Calculated properties

Al2GaN3 in I4/mmm, No. 139, ε_biax = +1.6% in the (001) plane by PET-OMAD-S (machine-learned potential) => cell volume per atom 8.8 Å3/atom
Al4Ni in R-3m, No. 166 by r²SCAN => cell volume per atom 14.5 Å3/atom
Al2Ru3Ta in Cmmm, No. 65 by r2SCAN+SOC => cell volume per atom 14.1 Å3/atom
InAlMn in Imma, No. 74 by r²SCAN (remark: not the ground state) => cell volume per atom 19.7 Å3/atom
LaAuO2 in R-3m, +1.5% biaxial strain in the (0001) plane by N12 => cell volume per atom 19.3 Å3/atom
Y2NiZnSi2 in Pmm2, at 7.5 GPa by HSEsol (remark: doubtful: the cell's symmetry or starting geometry may have kept it from a lower structure) => cell volume per atom 17.3 Å3/atom
Al2Ga2P3N in R3m, No. 160 by r²SCAN => cell volume per atom 17.8 Å3/atom
Au3VSe4 in P-43m by r²SCAN => cell volume per atom 27.2 Å3/atom
Ti3Sn in Pm-3m by HSE => cell volume per atom 17.8 Å3/atom
Au5Cr in Cmmm, No. 65, ε_biax = -0.75% in the (001) plane by GGA-PBEsol => cell volume per atom 16.5 Å3/atom
Al3Fe4 in I4/mmm, No. 139, +3% uniaxial strain parallel to [001] by PET-OMat-S (machine-learned potential) => cell volume per atom 12.6 Å3/atom
NbNiGa in F-43m by GGA-PBEsol => cell volume per atom 15.3 Å3/atom
δ′-Ti2N, ε_biax = +2% in the (001) plane by GGA-PBEsol => cell volume per atom 12.7 Å3/atom; vs observed: unstrained Ti2N (I41/amd): volume 12.58 Å³/atom (diffraction)
Pb3Zn2S5 in R3m by r2SCAN+rVV10 => cell volume per atom 24.1 Å3/atom
Zn2Cd2MgSr in P-3m1, No. 164 by OFR2 => cell volume per atom 22.5 Å3/atom
NbVWSi6 in Fmm2 by PET-MAD-S 1.6 (machine-learned potential) => cell volume per atom 13.4 Å3/atom
Pd6In3Mg2Ga in Cmmm by HSE12s => cell volume per atom 16.4 Å3/atom
CaSe2 in C2/c, No. 15 by GGA-PBEsol => cell volume per atom 24.8 Å3/atom
GeTe2 in I4/mcm, No. 140 by GGA-PBEsol => cell volume per atom 26.7 Å3/atom
AlB3P2Sb2 in Cmm2, No. 35, at a pressure of 12 GPa by PET-MAD-S 1.6 (machine-learned potential) => cell volume per atom 15.3 Å3/atom
SiC in Cmmm, No. 65 by rev-vdW-DF2 => cell volume per atom 14.6 Å3/atom; vs observed: SiC (24-layer polytype, R3m): volume 10.37 Å³/atom (diffraction)
AlAu4Mg3 in P4/mmm, No. 123 by PET-OMat-S (machine-learned potential) => cell volume per atom 17.7 Å3/atom
MnNaSe2 in I-4m2, No. 119 by BEEF-vdW => cell volume per atom 24.3 Å3/atom
MgSO4 in Pmn21, No. 31 by LDA => cell volume per atom 10.3 Å3/atom; vs observed: MgSO4 (Pnma): volume 11.39 Å³/atom (300 K, diffraction)
RhTa in P2/m, No. 10 by PET-MAD-S 1.6 (machine-learned potential) => cell volume per atom 15.6 Å3/atom
Cd4S3Se in Pmm2 by LDA => cell volume per atom 24.5 Å3/atom
AlNiGe in P4/nmm, No. 129 by GGA-PBEsol => cell volume per atom 14.2 Å3/atom
Zn3Hg2S4Se in I-4m2, No. 119 by r²SCAN => cell volume per atom 22.5 Å3/atom
wolframite-type InVO4 in P2/c, -1.5% biaxial strain in the (100) plane by GGA-PBEsol => cell volume per atom 10.8 Å3/atom; vs observed: unstrained InVO4 (Cmcm): volume 13.53 Å³/atom (diffraction)
Cu2Ni3Y in P6/mmm, No. 191 by r2SCAN+rVV10 => cell volume per atom 13.5 Å3/atom
CuPdHfGe2 in I-4m2, No. 119 by SevenNet-l3i5 (machine-learned potential) => cell volume per atom 16.4 Å3/atom
TaP in I41md by PET-MAD-S 1.6 (machine-learned potential) => cell volume per atom 15.7 Å3/atom